First-principles data

formula; space group; case; functional; computed energy band gap [eV]; measured
HgBe3S3Se; R3m; -; DFT-HSE06; 2.30; -
Y₂AsTe; R3̄m; on the lattice of Y2PTe; DFT-HSE06; 0.00; -
Ba₄Cu; Pm3̄m; on the lattice of Ba4Pt; SG4; 0.00; -
NiAu₂CuSn₂; Immm; at 8 GPa; DFT-HSE06; 0.00; -
HfMnPt2; I4/mmm; -; HSE12s; 0.00; -
RuCoNiAl₃; P4mm; +1% biaxial strain in the (110) plane; LAK; 0.00; -
Y₂GeSi₂; Immm; -; HSE12s; 0.00; -
MgHf₃N₄; Pm3̄m; -; HISS; 0.00; -
InAlPBi; P222₁; on the lattice of InAlPSb; LAK; 0.36; -
Ti₂N₂O; I4/mmm; -; DD-r²SCANH; 1.86; -
LiYTe₂; P3m1; -; DFT-PBEsol; 1.14; -
InAlP2; P-4m2; -; DD-r²SCANH; 2.34; In0.5Al0.5P (zincblende random alloy, F-43m): smallest direct gap = 2.6 eV (film, low-temperature optical absorption)
PtClBr3; Cc; -; B1WC; 2.06; -
Al₆P₂AsSb₃; P3m1; -; r²SCAN0; 1.82; -
AlRhF₆; R3̄; -; r²SCAN+SOC; 2.45; -
alpha-Co; P6₃/mmc; -; AM05; 0.00; band gap = 0 eV (a metal, no gap)